Computed values

formula	symmetry	case	method	remark	result	experimental value
tetragonal sodium scandium telluride NaScTe2	#140	-	PET-OMat-S+D3(BJ) (machine-learned potential)	-	average volume per atom 29.1 Å³/atom	-
Cd2SSe	P3m1	-	r²SCAN	-	calculated Eg 1.20 eV	-
magnesite (CMgO3)	-	-	PBEsol	without LO-TO splitting	highest Γ-point phonon frequency 1444 cm⁻¹	highest zone-centre phonon 1446 cm⁻¹ (single crystal, Raman)
orthorhombic Ca3GeS	#74	uniaxially strained by -1.5% along [010]	r²SCAN	-	calculated Eg 0.88 eV	-